Simulation summary

baddeleyite (zirconium(IV) oxide), under an applied pressure of 3 GPa by TASK => computed band gap 5.0 eV; vs measured: ZrO2 (P21/c) at ambient pressure: band gap 5.5 eV
fcc calcium metal (Fm-3m, #225), sheared by +1.5% between the [001] and [110] axes by PBEsol => electrons' mean free path at 300 K 15.91 nm
BaRh<sub>2</sub> (Fd-3m, #227) by PBEsol => density 9.748 g/cm³, lattice constant a 7.762 Å, mean distance from the Ba site to its 16 nearest neighbours 3.254 Å; vs measured: a = 7.852 Å (C15)
BeZnS<sub>2</sub> (P3m1, #156) by r2SCAN => hole mass (harmonic mean over directions) 0.576 m_e
AlBN2 (P3m1), -2.4% biaxial strain in the (10-10) plane by PBEsol => lattice constant c 4.557 Å, density 3.421 g/cm³, mean distance to the nearest neighbour 1.614 Å, shortest distance from N to its first shell of neighbours 1.497 Å, longest distance from N to its first shell of neighbours 1.855 Å, strain normal to the (10-10) plane 2.017 %
ScAl<sub>2</sub>GaN<sub>4</sub> (R-3m, #166) by PBEsol => computed smallest direct gap 2.136 eV
AlB2-type niobium diboride (P6/mmm, #191), ε_[11-20] = +2%, uniaxial by PET-MAD-S 1.6 (machine-learned potential) (remark: without LO-TO splitting) => highest zone-center phonon 758 cm⁻¹
CdAs2O6 (P-31m), at 6 GPa by PBEsol => change in volume -4.026 %
Ca<sub>2</sub>PI (R-3m, #166) by TASK (remark: doubtful) => electron effective mass 0.47 electron masses
rock-salt lanthanum monosulphide, +1% biaxial strain parallel to (001) by PBEsol => resistivity from phonons at 300 K (in the basal plane) 15.29 μΩ cm, resistivity from phonons at 300 K (along c) 14.03 μΩ cm, electron-phonon coupling constant λ 0.368, electrons' mean free path at 300 K 7.912 nm; vs measured: unstrained LaS (Fm-3m): resistivity 25 μΩ cm (295 K); unstrained LaS (NaCl type, Fm-3m): resistivity 30 μΩ cm
antifluorite disodium telluride by r2SCAN => computed smallest direct gap 2.663 eV
perovskite potassium trifluoromagnesate, under an applied pressure of 9 GPa by GW (G0W0@PBE) => computed smallest direct gap 12.55 eV
vacancy-ordered double perovskite cesium hexachlorotungstate(IV) (Fm-3m, #225) by r2SCAN => volume 30 Å³ per atom; vs measured: volume 29.87 Å³/atom (293 K, diffraction)
NaBiSe<sub>2</sub> (R-3m, #166) by PET-OMAD-S (machine-learned potential) => volume 26 Å³ per atom
zinc-blende boron antimonide by PBEsol => bulk modulus 106 GPa
BePbSnSe<sub>3</sub> (P3m1, #156) by PET-OMAD-S (machine-learned potential) => volume 24 Å³ per atom
GaAlN<sub>2</sub> (P4/mmm, #123), -2.4% biaxial strain parallel to (001) by HSE06@PBE => computed smallest direct gap 3.791 eV
InAl2PAs2 (I-4m2) by PET-OMat-S+D3(BJ) (machine-learned potential) => volume 24 Å³ per atom
alpha-Zr (P63/mmc), at 2 GPa by PBEsol => phonon-limited resistivity at 300 K 49 μΩ cm; vs measured: Zr (hcp, P63/mmc) at ambient pressure: resistivity 40 μΩ cm (293 K)
B<sub>2</sub>NP (P-4m2, #115), ε_[001] = +3%, uniaxial by GFN1-xTB (tight binding) => volume 9 Å³ per atom
InTe (Fm-3m), at 4 GPa by PBEsol => density of states within about 0.2 eV of the Fermi level 0.416 states/eV per atom, mean Fermi velocity 10.99 10⁵ m/s, Drude plasma energy (mean over directions) 7.337 eV, resistivity times mean free path, ρλ (mean over directions) 11.09 10⁻¹⁶ Ω m²
Zn<sub>2</sub>STe (P-4m2, #115), +2.4% biaxial strain parallel to (001) by HSE06@PBE => computed band gap 1.9 eV; vs measured: unstrained ZnS0.5Te0.5 (alloy): band gap 2.36 eV
NbW<sub>3</sub> (P4/mmm, #123) by PBEsol => density of states within about 0.2 eV of the Fermi level 0.378 states/eV per atom, mean Fermi velocity 7.892 10⁵ m/s, shear modulus (Hill average) 129.3 GPa, Young's modulus (Hill average) 337.3 GPa, elastic constant C11 453.2 GPa, elastic constant C12 223.1 GPa
elemental silicon by PBE => volume 20 Å³ per atom; vs measured: volume 20.02 Å³/atom (diffraction)
Y3MgTl2 (P-3m1) by PBEsol => bulk modulus 60 GPa
Zr<sub>2</sub>TaNbN<sub>4</sub> (P-6m2, #187) by MACE-MPA-0 (machine-learned potential) => lowest optical phonon at the zone centre (negative if imaginary) 98.40 cm⁻¹
zinc-blende GaAs (F-43m), -3% biaxial strain in the (111) plane by PBEsol => computed band gap 0.5 eV; vs measured: unstrained GaAs (cubic, F-43m): band gap 1.42 eV (direct)
Pt2GeSi (P4/mmm), on the lattice of Ru2GeSi by PBEsol => density of states within about 0.2 eV of the Fermi level 0.277 states/eV per atom, mean Fermi velocity 10.14 10⁵ m/s, Drude plasma energy (mean over directions) 7.783 eV, Drude plasma energy (in the basal plane) 8.027 eV, Drude plasma energy (along c) 7.272 eV, resistivity times mean free path, ρλ (mean over directions) 8.541 10⁻¹⁶ Ω m²
NbSiC<sub>2</sub> (P3m1, #156) by LDA => formation energy 0.1 eV per atom
shandite-type Ni3Sn2S2 (R-3m), +1.5% biaxial strain in the (0001) plane by PBEsol => strain normal to the (0001) plane -0.941 %
zinc germanium dinitride (R-3m, #166) by PBEsol on HSE06 bands+SOC (remark: doubtful) => hole mobility at 300 K (in the basal plane) 51.80 cm²/(V s), hole mobility at 300 K (along c) 92.25 cm²/(V s), hole mobility at 300 K (in the strained plane, on average) 51.80 cm²/(V s), hole mobility at 300 K (normal to the strained plane) 92.25 cm²/(V s)
hcp Re (P63/mmc) by PET-OMAD-S (machine-learned potential) => volume 15 Å³ per atom; vs measured: volume 14.71 Å³/atom (diffraction)